Simulation summary

GGA-PBE run on Al₁₂As₉SbP₂ (Pm, #6) finished: mean atomic volume = 23.5 Å³ per atom
GGA-PBEsol run on WTaC₂ (P-6, #174) finished: mean atomic volume = 11.4 Å³ per atom
PET-OMat-S (machine-learned potential) run on K₂Bi₃Pb (R-3m, #166) finished: mean atomic volume = 36.9 Å³ per atom
PET-OMat-S (machine-learned potential) run on Pb3CdS4 (R-3m) finished: mean atomic volume = 25.4 Å³ per atom
GGA-PBEsol run on In₂SbAs (P-4m2, #115) finished: mean atomic volume = 31.3 Å³ per atom
PET-OMat-S (machine-learned potential) run on HfMoFe₄ (P6₃mc, #186) finished: mean atomic volume = 13.0 Å³ per atom
PET-MAD-S 1.6 (machine-learned potential) run on MgLaHg₂ (Fm-3m, #225) finished: mean atomic volume = 25.1 Å³ per atom
DFT-LDA run on MgGeO₃ ilmenite finished: mean atomic volume = 9.5 Å³ per atom [experiment: volume 9.67 Å³/atom (diffraction)]
r²SCAN run on TaWN₂ (Imm2, #44) finished: mean atomic volume = 10.5 Å³ per atom
GGA-PBEsol run on InGaNSb (R3m, #160) finished: mean atomic volume = 21.4 Å³ per atom
WC run on CuAu-ordered AlGaN2 (P-4m2) finished: mean atomic volume = 11.0 Å³ per atom
GFN1-xTB (tight binding) run on Al₂PAs (P1, #1) finished: mean atomic volume = 21.4 Å³ per atom